DFT results

At the MACE-MPA-0 (machine-learned potential) level, Ag2LiSbTe4 (space group I-42m) shows a cell volume per atom of 34.0 Å³ per atom.
At the r2SCAN level, karelianite (vanadium trioxide) (+0.5% (112̄0) biaxial strain) shows a density of electronic states g(E) within roughly 0.2 eV on either side of the Fermi level of 0.500 states/eV per atom, a spin polarization near E_F of 100 %, a maximum spin magnetic moment on a single atom of 1.904 Bohr magnetons, an E_strain of 0.237 meV atom⁻¹ and a mean in-plane normal stress in the tension-positive convention of 0.948 GPa. In experiments on unstrained V2O3 (R-3c), the ordered moment is 1.2 μB (for V).
At the PBEsol level, BaPdAgBiSb (space group Pma2) (at 1.5 GPa) shows a density of electronic states g(E) within roughly 0.4 eV on either side of the Fermi level of 0.383 states/eV per atom.
According to GW (G0W0 from PBE), In₂Ga₂P₃As (space group Pm, no. 6) has a computed lowest direct band-gap energy E_dir of 0.865 eV.
According to r2SCAN, CoIr₃ (space group Pm3̄m, no. 221) has a density of electronic states g(E) within roughly 0.2 eV on either side of the Fermi level of 1.339 states/eV per atom and an average electron speed at the Fermi level of 4.228 10⁵ m/s.
At the HSE06 level, CeAg₃As₂ (space group P3̄m1, no. 164) (remark: doubtful) shows a computed bandgap of 0.53 eV.
At the HSE06 level, Ni7PtSn8 (space group P-3m1) (-0.75% uniaxial strain along [1-100]) shows a cell volume per atom of 17.3 Å³ per atom.
At the r2SCAN+D3(BJ) level, CH₆BF₄N₃ (space group R3m, no. 160) (at 3 GPa) (remark: without LO-TO splitting) shows a highest-frequency Γ mode without LO–TO splitting of 3651 cm⁻¹.
At the r2SCAN level, RhSbS (space group Pmn21) shows a G_VRH of 70.07 GPa, a Hill-averaged Young's modulus of 177.6 GPa, a VRH Poisson's ratio of 0.267, a longitudinal sound velocity v_l (polycrystalline) of 5.465 km/s, a speed of sound (shear waves, polycrystal) of 3.081 km/s and a θ_D^el of 380.7 K.
According to PBEsol, Co₄PdMn (space group Cm, no. 8) (remark: doubtful) has an average nearest-neighbor distance at the 12-coordinate Mn site of 2.488 Å.
According to PBEsol, Fe₅Pt₄Ni₄ (space group I4/m, no. 87) (at 8 GPa) has a net magnetization of 1.31 μB per atom.
According to PBEsol, UNiP₂ (space group P4/nmm, no. 129) has a density of electronic states g(E) within roughly 0.2 eV on either side of the Fermi level of 1.291 states/eV per atom, a spin polarization near E_F of 63.89 %, a G_VRH of 72.40 GPa, a Hill-averaged Young's modulus of 188.3 GPa, an elastic stiffness c11 of 262.9 GPa and an elastic stiffness c12 of 103.4 GPa.
At the PBEsol level, LaNiRuSn₂ (space group P4/nmm, no. 129) shows a computed bandgap of 0.00 eV.
According to GAM, HgMg₃S₄ (space group R3m, no. 160) has a formation energy per atom of -0.78 eV atom⁻¹.
According to GLLB-SC, wurtzite zinc(II) selenide (space group P6₃mc, no. 186) (uniaxial strain ε = -1.5% along [112̄0]) has a conduction-band effective mass of 0.12 m_0. When unstrained ZnSe (zincblende, F-43m) is measured, the electron mass is 0.14 m_e.
At the PET-OMat-S (machine-learned potential) level, ZnInGaSe₃Te (space group P1, no. 1) (P1 atomic arrangement with 50% mixed pairs) shows a cell volume per atom of 28.7 Å³ per atom.
According to r2SCAN, Nb₈In (space group I4/mmm, no. 139) has an elastic stiffness c33 of 239.6 GPa, an elastic stiffness c44 of 48.21 GPa, a VRH Poisson's ratio of 0.394, a longitudinal sound velocity v_l (polycrystalline) of 4.982 km/s, a speed of sound (shear waves, polycrystal) of 2.088 km/s and a θ_D^el of 266.0 K.
At the PBEsol level, Nb₃Mn₅Co₃Zn (space group P3m1, no. 156) shows an elastic stiffness c13 of 171.5 GPa, an elastic stiffness c33 of 389.5 GPa, an elastic stiffness c44 of 85.60 GPa, a maximum spin magnetic moment on a single atom of 0.685 Bohr magnetons, a VRH Poisson's ratio of 0.321 and a longitudinal sound velocity v_l (polycrystalline) of 6.488 km/s.
According to PET-MAD-S 1.6 (machine-learned potential), CdAlBr5 (space group Immm) (remark: without LO-TO splitting) has a highest-frequency Γ mode without LO–TO splitting of 306 cm⁻¹.
At the r2SCAN level, LaCe2SnO (space group P4/mmm) (remark: doubtful) shows a G_VRH of 34.68 GPa, a Hill-averaged Young's modulus of 89.11 GPa, an elastic stiffness c11 of 122.0 GPa, an elastic stiffness c12 of 37.42 GPa, an elastic stiffness c13 of 45.77 GPa and an elastic stiffness c33 of 119.4 GPa.
At the HISS+SOC level, YRuZn₄ (space group F4̄3m, no. 216) shows a cell volume per atom of 15.5 Å³ per atom.
According to MACE-MPA-0 (machine-learned potential), Hf₉Co₁₁ (space group I4/m, no. 87) has an incompressibility of 153 GPa.
At the r2SCAN level, AlTa₂W₈ (space group C2/m, no. 12) shows an average nearest-neighbor distance at the 8-coordinate Al site of 2.777 Å.
At the HSE06 level, Sr₄PBiO (space group I4mm, no. 107) shows a cell volume per atom of 29.4 Å³ per atom.
According to HSE06, Hf₂Nb₃MoN₆ (space group Amm2, no. 38) (-3% (001) biaxial strain) has a computed bandgap of 0.00 eV.
At the evGW0@PBEsol level, TlPbI3 (space group Pnma) shows a computed bandgap of 3.18 eV. In experiments on TlPbI3 (Cmcm), the band gap is 2.23 eV (powder, 295 K, diffuse reflectance).
According to EAM (force field), Fe₃Ni₂ (space group P4/mmm, no. 123) has a cell volume per atom of 11.4 Å³ per atom.
According to LDA, K₂TeAt₆ (space group I4/m, no. 87) (remark: doubtful) has a directional harmonic mean hole mass ⟨1/m_h*⟩⁻¹ of 0.634 m_0.
At the rev-vdW-DF2 level, CO2-III (space group Cmce) shows a conduction-band effective mass of 0.73 m_0.
At the rVV10 level, C4N5S3 (space group P-1) (-1% uniaxial strain along [010]) shows a computed bandgap of 0.00 eV.
According to PBEsol, FePd₃ (space group I4/mmm, no. 139) has a minimum optical phonon frequency ω_min at the Γ point (imaginary modes negative) of 145.6 cm⁻¹.
According to HSE06, In₂PdHg₂Cl₈ (space group C2/m, no. 12) has a computed bandgap of 2.16 eV.